Simulation summary

We ran r²SCAN on antifluorite Mg2Ge (Fm-3m) and found that its shear modulus is 49.6 GPa, its Young's modulus is 115 GPa, its Poisson ratio is 0.16, its density is 3.12 g/cm³, its hydrostatic bulk modulus is 55.8 GPa and its universal anisotropy index is 0.01. When Mg2Ge (Fm-3m) is measured, the shear modulus is 46.8 GPa (Voigt average from measured stiffnesses), the density is 3.09 g/cm³ (298 K) and the bulk modulus is 54.6 GPa (single crystal, from measured single-crystal elastic constants).